According to DFT-r2SCAN, TiAg (Pmma, orthorhombic) has a cell volume per atom of 17.1 Å³ per atom. Experimentally, TiAg (P4/mmm) has a volume of 17.17 Å³/atom (diffraction).